Crystal	Symmetry	Case	measured	Method	Remark	Heat of formation [eV per atom]
tetragonal PbRuO3	I4/mcm	-	-	PBE	doubtful: it includes the strain energy of another functional's geometry	-1.0
tetragonal PtAg2Au3	P4mm	-	-	LDA	-	0.0
rhombohedral ordered AlP0.5As0.5	R3m	-	-	LDA	doubtful: it includes the strain energy of another functional's geometry	-0.5
orthorhombic HfTa3Se5O3	Pmm2	-	-	PBEsol	-	-1.4
tetragonal SrHfO3	-	-	SrHfO3 (Pnma): formation enthalpy -1784 kJ/mol (298 K, Kubaschewski's thermochemical tables)	PBEsol	-	-3.5
hexagonal CaCu5	P6/mmm	-	-	revPBE	doubtful: it includes the strain energy of another functional's geometry	-0.1
monoclinic ordered TiTa0.5Nb0.5MoSi6	C2	-	-	PBEsol	-	-0.6
monoclinic HfGeO4	P2/c	-	-	optB88-vdW	-	-2.7
orthorhombic NbWS4	Pmmn	ultrathin sheet, thickness 1 layer	-	PBE+D3(BJ)	-	-1.0
Fe2AlGaF10	C2/m	-	-	LDA	-	-2.8
orthorhombic ordered PtGe0.5Si0.5	Pmn21	-	-	PBE	doubtful: it includes the strain energy of another functional's geometry	-0.6
tetragonal Bi2O2Se	I4/mmm	-	formation enthalpy -437.7 kJ/mol, or -0.9072 eV/atom (298 K, temperature dependence of measured decomposition pressure)	PBE+D4	-	-1.1